LaMn2Ge2 (I4/mmm), (101) surface, 11.4 Å film | LDA | magnetic moment per atom: 0.94 μ_B/atom
MnBi (P63/mmc) | LDA | magnetic moment per atom: 1.68 μ_B/atom; vs experiment: saturation moment per atom = 1.9 μB (low-temperature phase (LTP), low temperature, approximate, magnetometer)
Cu<sub>2</sub>Co (I4/mmm, No. 139), (001) face, 22.0 Å thick film | PBE | magnetic moment per atom: 0.53 μ_B/atom
MnBaGe (P4/nmm, No. 129), (100) face, 3.9 Å thick film | PBE (remark: doubtful: this method may have relaxed the cell to another structure than the given one) | magnetic moment per atom: 0.90 μ_B/atom
Co, (111) film, about 8 Å thick, with Rh for the outermost Co | LDA | magnetic moment per atom: 1.07 μ_B/atom
Mn<sub>2</sub>As, (100) slab, ca. 7 Å thick | PBEsol | magnetic moment per atom: 1.73 μ_B/atom
marcasite FeTe<sub>2</sub>, (001) face, 7.7 Å thick film | PBEsol | magnetic moment per atom: 0.33 μ_B/atom
PtMnS<sub>4</sub>, two-dimensional crystal | LDA | magnetic moment per atom: 0.50 μ_B/atom
ZnCo3Br8, sheet | LDA | magnetic moment per atom: 0.75 μ_B/atom
MnPS<sub>3</sub> (C2/m, No. 12), two-dimensional crystal, 1 ML | LDA (remark: not the ground state) | magnetic moment per atom: 0.99 μ_B/atom
brucite-type H<sub>2</sub>FeO<sub>2</sub>, two-dimensional crystal, layer count 2 | LDA+U (remark: doubtful: the run may have ended in a false, metastable or unconverged electronic or spin state) | magnetic moment per atom: 0.80 μ_B/atom
rutile VO<sub>2</sub>, (001) face, 5.7 Å thick film | PBE+U | magnetic moment per atom: 0.33 μ_B/atom
W<sub>2</sub>RuZr<sub>3</sub>Si<sub>3</sub> (Amm2, No. 38) | r²SCAN | magnetic moment per atom: 0.02 μ_B/atom
B2 NiMn (Pm-3m), (110) surface, 4.1 Å film | vdW-DF2 | magnetic moment per atom: 2.22 μ_B/atom
tetragonal FeTe | optB88-vdW | magnetic moment per atom: 1.03 μ_B/atom
FeCo (R-3m, No. 166) | PBEsol | magnetic moment per atom: 2.06 μ_B/atom; vs experiment: FeCo (Pm-3m): net moment = 2.42 μB/atom (at room temperature, by vibrating sample magnetometry, on an annealed powder)